{"formula": "monoclinic HfMoSn2S8", "sg": "C2/m", "xc": "hybrid DFT (HSE06)", "remark": "without LO-TO splitting", "maximum zone-center phonon frequency (no LO-TO splitting) [cm^-1]": 343}
{"formula": "CaMgAgLa", "sg": "F-43m", "xc": "DFT (r2SCAN)", "D(E) averaged from about 0.2 eV below to about 0.2 eV above EF [states/eV per atom]": 0.747, "average electron speed at the Fermi level [10⁵ m/s]": 3.710, "G_VRH [GPa]": 18.09, "Young's modulus (Voigt–Reuss–Hill average) [GPa]": 46.85, "second-order elastic constant C11 [GPa]": 55.37, "second-order elastic constant C12 [GPa]": 29.43}
{"formula": "monoclinic Pt3TeS2Se3", "sg": "Cm", "xc": "HSE06+D3(BJ)", "formation energy [eV per atom]": -0.47}
{"formula": "monoclinic InGaSSe", "sg": "Cm", "xc": "DFT (LDA)", "hole eff. mass (directional harmonic avg.) [m₀]": 0.341}
{"formula": "tetragonal Be2SnGeP4", "sg": "I-4", "case": "(001) biaxial strain, ε = -0.5%", "xc": "PET-OMat-S+D3(BJ) (machine-learned potential)", "lowest q = 0 optical phonon frequency ν_opt (minus sign if imaginary) [cm^-1]": 112.5}
{"formula": "tetragonal Mg5Y3", "sg": "I4/mmm", "xc": "PET-OMAD-S (machine-learned potential)", "bulk modulus B [GPa]": 39}
{"formula": "tetragonal ZrNbMo2Ge2", "sg": "P4mm", "xc": "hybrid DFT (HSE06)", "D(E) averaged from about 0.2 eV below to about 0.2 eV above EF [states/eV per atom]": 0.496}
{"formula": "monoclinic Mg3ZnSi2O8", "sg": "Cm", "xc": "hybrid DFT (HSE06)", "minimum first-shell distance around Si [Å]": 1.705, "longest Si bond length in the first coordination shell [Å]": 1.876}
{"formula": "tetragonal Ti4TaRh3", "sg": "P4/mmm", "case": "cell parameters taken from Ti4TaCu3", "xc": "DFT (PBEsol)", "D(E) averaged from about 0.2 eV below to about 0.2 eV above EF [states/eV per atom]": 1.105}
{"formula": "tetragonal CaLiBi", "sg": "I4/mmm", "xc": "optB86b-vdW", "V/N [Å³/atom]": 27.2}
{"formula": "orthorhombic LaInS2", "sg": "Amm2", "xc": "DFT (PBEsol)", "V/N [Å³/atom]": 22.9}
{"formula": "orthorhombic Sr4SeTeS2", "sg": "Cmmm", "xc": "TASK", "electron band mass [m₀]": 0.39}
{"formula": "cubic potassium hexafluorotantalate(V)", "sg": "Fm-3m", "xc": "PET-MAD-S 1.6 (machine-learned potential)", "second-order elastic constant C11 [GPa]": 47.51, "second-order elastic constant C12 [GPa]": 0.99, "second-order elastic constant C44 [GPa]": -2.38}
{"formula": "Cu2Sc2SO3", "sg": "Cm", "xc": "DFT (PBEsol)", "remark": "without LO-TO splitting", "maximum zone-center phonon frequency (no LO-TO splitting) [cm^-1]": 621}
{"formula": "trigonal Tl2Ga2S3Te", "sg": "P3m1", "case": "under 1 GPa pressure", "xc": "HSE06+D3(BJ)", "V/N [Å³/atom]": 24.8}
{"formula": "tetragonal NbRh2Pt", "sg": "P4/mmm", "xc": "DFT (PBEsol)", "θD^el [K]": 447.9}
{"formula": "rhombohedral MgZnO2", "sg": "R-3m", "xc": "RPA@r²SCAN", "ΔE relative to P4/mmm [meV per atom]": 3.54}
{"formula": "Cs2RbAlCl6", "sg": "Fm-3m", "xc": "HLE17", "calculated bandgap energy [eV]": 5.77}
{"formula": "monoclinic InB4N3P2", "sg": "Cm", "xc": "SOGGA", "V/N [Å³/atom]": 9.8}
{"formula": "CuAu-ordered copper indium disulfide", "case": "(001) biaxial strain, ε = +1%", "xc": "r²SCAN+D3(BJ)", "calculated minimum direct energy gap [eV]": 0.319, "experiment": "unstrained CuInS2 (chalcopyrite, I-42d): band gap 1.53 eV (single crystal, 300 K, spectroscopic ellipsometry)"}
{"formula": "Ca2CdO3", "sg": "Immm", "xc": "DFT (LDA)", "hole eff. mass (directional harmonic avg.) [m₀]": 1.346}
{"formula": "cubic CaLi2In", "sg": "Fm-3m", "xc": "DFT (r2SCAN)", "formation energy [eV per atom]": -0.35}
{"formula": "orthorhombic TlGaAl3As5", "sg": "Imm2", "xc": "DFT (r2SCAN)", "remark": "doubtful", "static relative permittivity": 14.1}
{"formula": "monoclinic GaGe", "sg": "Cm", "xc": "DFT (r2SCAN)", "crystal density [g cm⁻³]": 5.634, "average distance from each atom to its closest neighbor [Å]": 2.473, "unit-cell parameter a [Å]": 7.931, "lattice constant b [Å]": 3.043, "c [Å]": 7.973, "β (conventional cell) [°]": 119.3}
{"formula": "tetragonal Rb2InBr5", "sg": "P4/mmm", "xc": "PBEsol+D3(BJ)", "remark": "doubtful", "hole eff. mass (directional harmonic avg.) [m₀]": 0.941}
{"formula": "tetragonal Zr2N2S", "sg": "I4/mmm", "xc": "DFT (r2SCAN)", "lowest q = 0 optical phonon frequency ν_opt (minus sign if imaginary) [cm^-1]": 11.33}
{"formula": "rhombohedral MgIn2SiO6", "sg": "R3", "xc": "WC", "formation energy [eV per atom]": -2.21}
{"formula": "tetragonal SrCdZn", "sg": "P4/nmm", "xc": "hybrid DFT (HSE06)", "D(E) averaged from about 0.2 eV below to about 0.2 eV above EF [states/eV per atom]": 0.497, "G_VRH [GPa]": 16.15, "Young's modulus (Voigt–Reuss–Hill average) [GPa]": 41.34, "second-order elastic constant C11 [GPa]": 50.82, "second-order elastic constant C12 [GPa]": 17.87, "second-order elastic constant C13 [GPa]": 25.20}
{"formula": "orthorhombic SnSiO4", "sg": "Cmmm", "xc": "DFT (r2SCAN)", "longest O bond length in the first coordination shell [Å]": 2.281}
{"formula": "InGaAl2N4", "sg": "R3m", "case": "-3.6% biaxial strain in the (0001) plane", "xc": "PET-OMAD-S (machine-learned potential)", "ΔE vs. the undeformed cell [meV per atom]": 38.79, "⟨σ∥⟩ (tension positive) [GPa]": -15.50}
{"formula": "orthorhombic LiInSSe", "sg": "I2_12_12_1", "case": "+3% [100] uniaxial strain, lateral dimensions fixed", "xc": "HISS", "calculated minimum direct energy gap [eV]": 3.244}
{"formula": "monoclinic Sr2ThAg2S5", "sg": "C2/m", "xc": "DFT (PBEsol)", "lowest q = 0 optical phonon frequency ν_opt (minus sign if imaginary) [cm^-1]": 48.41, "mean electronic dielectric constant ε∞": 6.770, "mean long-wavelength refractive index": 2.602}